Experiment gives unstrained Ti (P63/mmc) a plasma energy of 2.52 eV (Drude fit by eye to infrared optical constants). Within DFT-r2SCAN, α-Ti ((0001)-plane biaxial strain: +3%, cell clamped out of plane) is found to have a DOS within ~0.2 eV of E<sub>F</sub> of 0.957 states/eV per atom, a mean Fermi velocity ⟨v<sub>F</sub>⟩ of 3.075 10⁵ m/s, an orientationally averaged unscreened plasma frequency of 3.838 eV, an in-plane Drude plasma frequency of 3.853 eV, a Drude plasma frequency for light polarized along c of 3.806 eV and a direction-averaged ρλ of 12.12 10⁻¹⁶ Ω m².

As measured, Li (Im-3m) has a plasma energy of 6.4 eV (Drude fit to optical data). Within optB88-vdW, bcc Li is found to have a DOS within ~0.2 eV of E<sub>F</sub> of 0.476 states/eV per atom, a mean Fermi velocity ⟨v<sub>F</sub>⟩ of 8.402 10⁵ m/s, an orientationally averaged unscreened plasma frequency of 6.777 eV and a direction-averaged ρλ of 9.325 10⁻¹⁶ Ω m².

Within PBE+D3, AgSb (silver antimonide) (space group P-6m2, no. 187) is found to have a DOS within ~0.2 eV of E<sub>F</sub> of 0.397 states/eV per atom and a mean Fermi velocity ⟨v<sub>F</sub>⟩ of 11.55 10⁵ m/s.

rock salt CTi (space group Fm-3m, no. 225) (at 3 gigapascals) was studied in DFT (LDA), where its DOS within ~0.2 eV of E<sub>F</sub> equals 0.145 states/eV per atom.

Within rSCAN, YSi2 (space group P6/mmm) is found to have a DOS within ~0.2 eV of E<sub>F</sub> of 0.550 states/eV per atom.

Within DFT-PBE, CHfN<sub>2</sub>Ti<sub>2</sub> (space group P-3m1, no. 164) is found to have a DOS within ~0.2 eV of E<sub>F</sub> of 0.322 states/eV per atom.

Sc3ZnC (space group Pm-3m) was studied in DFT-PBEsol, where its DOS within ~0.2 eV of E<sub>F</sub> equals 1.447 states/eV per atom, its VRH shear modulus G equals 50.95 GPa, its Hill-averaged Young's modulus equals 130.5 GPa, its C<sub>11</sub> equals 149.7 GPa, its C<sub>12</sub> equals 74.29 GPa and its C<sub>44</sub> equals 62.36 GPa.

Within r²SCAN+SOC, TaWMoC<sub>2</sub> (tantalum tungsten molybdenum carbide) (space group R3m, no. 160) is found to have a DOS within ~0.2 eV of E<sub>F</sub> of 0.500 states/eV per atom.